VGeSi (F222, #22), +0.8% equibiaxial strain in (010)
functional: PET-OMat-S (machine-learned potential)
mean atomic volume: 14.0 Å^3/atom

ScGeSe2I (I-4m2, #119), -1.6% equibiaxial strain in (001)
functional: PBEsol
mean atomic volume: 28.7 Å^3/atom

Ge7C (P3m1)
functional: optB88-vdW
mean atomic volume: 21.6 Å^3/atom

NbMo3N4 (P-6m2), +2% biaxial strain in the (10-10) plane
functional: PBEsol
mean atomic volume: 10.3 Å^3/atom

NbWIr6 (P-6m2, #187)
functional: CHGNet 0.3.0 (machine-learned potential)
mean atomic volume: 15.0 Å^3/atom

indium monosulfide (P63mc, #186)
functional: PBEsol
mean atomic volume: 26.7 Å^3/atom
lab value: InS (Pnnm): volume = 23.29 Å³/atom (diffraction)

KTlAl2F8 (Cmmm)
functional: RPBE
mean atomic volume: 15.2 Å^3/atom

Ba2TiSnO6 (P4/mmm, #123)
functional: rVV10
mean atomic volume: 13.9 Å^3/atom

In3Al5Sb8 (Cm, #8), +1% equibiaxial strain in (010)
functional: PBEsol
mean atomic volume: 31.5 Å^3/atom

DyY3Fe4Si4 (P4mm)
functional: PBE
mean atomic volume: 17.7 Å^3/atom

WTa2 (P-3m1, #164)
functional: LDA
mean atomic volume: 16.5 Å^3/atom

SnGeSi6 (Cm, #8), Cm atomic arrangement with 67% mixed pairs
functional: LDA
mean atomic volume: 21.3 Å^3/atom